Ag5CdSr (No. 119) was studied in r²SCAN+D3(BJ)-ATM, where its volume equals 20.5 Å³ per atom. Within MS2, Ga5In3Sb8 (No. 119) is found to have a volume of 30.7 Å³ per atom. TaLaPO (No. 129) was studied in r²SCAN-L, where its volume equals 18.7 Å³ per atom. CuAgZn (No. 107) was studied in hybrid DFT (HSE06), where its volume equals 14.7 Å³ per atom. K2Sb2STe2Se (No. 1) was studied in DFT (r2SCAN), where its volume equals 36.8 Å³ per atom. Within DFT (PBEsol), Pb2HgSnSe4 (R-3m) is found to have a volume of 26.4 Å³ per atom. Al2In3N3As2 (No. 160) (under an applied pressure of 1.5 GPa) was studied in HISS, where its volume equals 17.3 Å³ per atom. Within DFT (r2SCAN), Al5P4Sb (No. 82) (biaxially strained by -3% in the (001) plane) is found to have a volume of 21.3 Å³ per atom. As measured, unstrained SiC (P63mc) has a volume of 10.34 Å³/atom (diffraction). Within PET-OMAD-S (machine-learned potential), 2H-SiC (No. 186) (biaxially strained by -0.75% in the (11-20) plane) is found to have a volume of 10.2 Å³ per atom. When unstrained Pd (Fm-3m) is measured, the volume is 14.71 Å³/atom (diffraction). dhcp Pd (P63/mmc) (+0.8% uniaxial strain along [11-20]) was studied in HSE12s, where its volume equals 14.8 Å³ per atom. Within DFT (r2SCAN), AlCu2Ni2 (No. 139) is found to have a volume of 11.3 Å³ per atom. Pd6CuAg2Zn3 (P-1) was studied in PET-MAD-S 1.6 (machine-learned potential), where its volume equals 14.7 Å³ per atom. Pt8Ta (No. 139) ([100] axis strained uniaxially by -0.8%) was studied in DFT (r2SCAN), where its volume equals 15.4 Å³ per atom. Within GAM, Mg6NPSb2 (No. 225) is found to have a volume of 19.8 Å³ per atom. V3C2N (No. 71) (biaxially strained by +1.5% in the (001) plane) was studied in MACE-MPA-0 (machine-learned potential), where its volume equals 9.1 Å³ per atom. Within r²SCAN+rVV10, BiCr2AgBr8 (No. 97) (remark: not the ground state) is found to have a volume of 27.4 Å³ per atom.